PET-OMat-S (machine-learned potential) run on ordered Hf₀.₅Ti₀.₅Cr₂ [Pmma, No. 51], superlattice with 2/2 periodicity finished: bulk modulus K = 194 GPa
PBEsol run on Sc₄SnGeS₂ [P2/m, No. 10], superlattice with 1/1 periodicity finished: volumetric mass density = 4.690 g cm⁻³, average nearest-neighbor distance = 2.603 Å, lattice parameter a = 6.179 Å, cell parameter along the b axis = 3.573 Å, length of lattice vector c = 7.294 Å, ∠(a, c) of the conventional cell = 106.9 °
PBEsol run on vanadium ruthenium zinc silicide (V₂Ru₄ZnSi) [P4/mmm, No. 123], superlattice with 1/1 periodicity finished: formation energy from the elements = -0.5 eV atom⁻¹
HSE06 run on Sc-Cu compound Sc₃Cu₂ [P3̄m1, No. 164] finished: density of states within about 0.4 eV of the Fermi energy = 0.581 states/eV per atom
PBEsol run on CoPt2Al2 [Imm2] finished: density of states within about 0.4 eV of the Fermi energy = 0.720 states/eV per atom
MACE-MPA-0 (machine-learned potential) run on MgNbFe2 [Fm-3m] finished: volume = 14 A^3/atom
HSE06 run on platinum boride (Pt₂B) [Pnnm, No. 58] finished: calculated E_gap = 0.0 eV
PET-MAD-S 1.6 (machine-learned potential) run on InAl₂NAsP [Pm, No. 6], superlattice with 1/1 periodicity finished: bulk modulus K = 88 GPa
PBEsol run on SrY2S4 [P2/m] finished: calculated E_gap = 1.4 eV; vs experiment: SrY2S4 (orthorhombic, Pnma): band gap = 3.1 eV
PBEsol run on cobalt gallium germanide (CoGaGe) [Pnma, No. 62] finished: volume = 14 A^3/atom
r²SCAN run on ordered Mg₂.₅Cd₂.₅Y [Pmmm, No. 47], superlattice with 1/1 periodicity finished: density of states within about 0.4 eV of the Fermi energy = 0.477 states/eV per atom
MACE-MPA-0 (machine-learned potential) run on barium tantalum niobium oxide (Ba₂TaNbO₆) [Pmma, No. 51], superlattice with 2/2 periodicity finished: polycrystalline shear modulus in the Voigt-Reuss-Hill approximation = 73.79 GPa, isotropic Young's modulus in the Voigt–Reuss–Hill (VRH) scheme = 191.5 GPa, isotropic Poisson ratio (VRH) = 0.298, longitudinal sound velocity v_l (polycrystalline) = 5.841 km s⁻¹, polycrystalline transverse sound velocity = 3.134 km s⁻¹, Θ_D (elastic) = 429.8 K
HSE06 run on niobium vanadium carbide (NbVC₂) [P4/mmm, No. 123], superlattice with 1/1 periodicity finished: density of states within about 0.4 eV of the Fermi energy = 0.386 states/eV per atom
PBEsol run on wolframite-type magnesium molybdate finished: formation energy from the elements = -2.4 eV atom⁻¹; vs experiment: MgMoO4 (C2/m): formation enthalpy = -329.9 kcal/mol (298 K)
LAK run on Cr₂Co₂SiGe [P3̄m1, No. 164], superlattice with 2/2 periodicity finished: calculated E_gap = 0.0 eV
PET-OMat-S (machine-learned potential) run on Ni4AlGaSi2Ge4 [P1], 2 + 2 superlattice finished: formation energy from the elements = -0.3 eV atom⁻¹
r²SCAN run on Pt-Au-Al compound PtAuAl [Cmme, No. 67], superlattice with 2/2 periodicity finished: bulk modulus K = 171 GPa
RPA@r2SCAN run on CeS2 [Fm-3m] finished: formation energy from the elements = -2.0 eV atom⁻¹; vs experiment: CeS2 (phase not stated): formation enthalpy = -153.9 kcal/mol (298 K)
r²SCAN run on V-Ni-Pd compound V₂Ni₃Pd₃ [Pmmn, No. 59], superlattice with 2/2 periodicity finished: volumetric mass density = 9.786 g cm⁻³, average nearest-neighbor distance = 2.491 Å, lattice parameter a = 3.710 Å, cell parameter along the b axis = 7.537 Å, length of lattice vector c = 7.248 Å, average distance between Ni and its 12 nearest neighbours = 2.560 Å
r²SCAN run on Ta-Mo-Co-Rh compound TaMoCoRh [Pmmm, No. 47] finished: density of states within about 0.4 eV of the Fermi energy = 0.827 states/eV per atom
r²SCAN run on lanthanum gold oxide (LaAuO₃) [Ama2, No. 40] finished: volume = 15 A^3/atom; vs experiment: LaAuO3 (Pbcm): volume = 15.02 Å³/atom (diffraction)
PBEsol run on MoBO₄ [I4̄, No. 82] finished: total magnetic moment per atom = 0.2 μB/atom
r²SCAN run on FeCo2Zn [Fm-3m] finished: total magnetic moment per atom = 1.4 μB/atom
PET-OMat-S (machine-learned potential) run on Ir-Co-Ni compound IrCo₄Ni [C2, No. 5] finished: volume = 12 A^3/atom